DFT results

| Crystal | Space group | Method | Remark | Result | measured |
|---|---|---|---|---|---|
| beta′-CuZn | - | optB86b-vdW | - | volume 13 Å3/atom | volume = 12.77 Å³/atom (diffraction) |
| HgF | I4/mmm, no. 139 | SCAN | - | volume 18 Å3/atom | volume = 18.25 Å³/atom (diffraction) |
| wurtzite-derived ZnSiN2 | - | HSE06 | - | computed VBM–CBM gap 4.8 eV | - |
| YAu3 | Pmmn, no. 59 | optB86b-vdW | - | enthalpy of formation -0.8 eV atom⁻¹ | - |
| ferroelectric LiNbO3 | R3c | HSEsol | - | computed direct band gap 5.13 eV | smallest direct gap = 4.3 eV (single crystal, 298 K, direct transition) |
| RbCoF3 | Pm-3m | r2SCAN+D3 | - | computed VBM–CBM gap 1.9 eV | - |
| YCo3B2 | P6/mmm | r2SCANh | in its own antiferromagnetic order | magnetic moment per atom 0.0 μ_B/atom | - |
| CaBi2 | Cmcm, no. 63 | vdW-DF3-opt2 | - | volume 30 Å3/atom | volume = 30.82 Å³/atom (diffraction) |
| CuSe3Br | Pmna, no. 53 | BLYP, Reuss's bound, as under hydrostatic pressure | it relaxed far from the starting structure | bulk modulus B_0 10 GPa | - |
| α-MoO3 | Pnma, no. 62 | vdW-DF2 | - | enthalpy of formation -2.2 eV atom⁻¹ | formation enthalpy = -745.3 kJ/mol (298 K, Kubaschewski thermochemical tables) |
| σ-Ta2Al | - | HSE06+D3 | - | volume 16 Å3/atom | - |
| spinel ZnCr2S4 | Fd-3m, no. 227 | revTPSS | - | elastic modulus C33 133 GPa; elastic modulus C44 45.7 GPa; elastic modulus C66 45.7 GPa | - |
| zircon-type YCrO4 | - | r2SCANh | - | computed VBM–CBM gap 1.5 eV | - |
| delta-Y2S3 | P21/m, no. 11 | PBE+D3 | - | volume 23 Å3/atom | volume = 23.57 Å³/atom (293 K, diffraction) |
| zinc-blende AlAs | F-43m, no. 216 | HSE06+D3 | - | θ_D 405 K | Debye temperature = 417 K (sphalerite) |
| CsBi4Te6 | C2/m | vdW-DF3-opt2 | - | enthalpy of formation -0.4 eV atom⁻¹ | - |